DFT results

r²SCAN+SOC run on La2PdSi3 in Fmmm, neutral Va_{La} defect (next to 4 Pd and 8 Si), 24-atom cell finished: density of states within about 0.4 eV of the Fermi level = 0.357 states/eV per atom
DFT (r2SCAN) run on EuGa4 in I4/mmm, neutral Ga_{Eu} defect, 25-atom cell (remark: doubtful) finished: density of states within about 0.4 eV of the Fermi level = 0.618 states/eV per atom
rev-vdW-DF2 run on TaRhNi4 in F-43m finished: volume = 12.0 Å³ per atom
PET-OMat-S (machine-learned potential) run on Ba4Mg2RhCu in P-6m2, neutral Rh-on-Mg antisite (next to 3 Rh), 32-atom cell, from the pure elements finished: formation energy = 0.36 eV
N12 run on orthorhombic CuGeO3, Li_{Ge} defect, 1 in 6 (remark: not the ground state; doubtful: it includes the strain energy of another functional's geometry) finished: substitution energy = 3.30 eV
hybrid DFT (HSE06) run on CuAlSe2 in P4_2/m finished: calculated band gap = 3.77 eV [observed: CuAlSe2 (I-42d): band gap = 2.67 eV (direct)]
DFT (PBEsol) run on CdCoC2O6 in R-3, neutral Cd_{Co} defect, 40-atom cell finished: net spin moment of the cell = 9 μB, largest spin moment on one atom = 2.549 μB
SCAN+rVV10 run on KMgSbCl6 in P312 finished: mean electron effective mass = 1.40 electron masses
r²SCAN+rVV10 run on Ni8N in Fm-3m, (111) face, 16.4 Å film finished: surface energy = 2.45 J/m²
DFT-LDA run on rocksalt TaC, (001) face, 4.4 Å film finished: work function = 3.75 eV [observed: work function = 4.3 eV ((001) face, experiment quoted from Aizawa)]
hybrid DFT (HSE06) run on CrPd6Zn in Pmmm finished: density of states within about 0.4 eV of the Fermi level = 0.542 states/eV per atom, spin polarisation near the Fermi level = -29.07 %, largest spin moment on one atom = 3.667 μB
hybrid DFT (HSE06) run on YLuO3 in R-3, (0001) face, 5.0 Å film finished: mean distance to the nearest neighbour = 2.090 Å, distance between the film's outermost nuclei = 3.664 Å, shortest distance between two atoms = 2.057 Å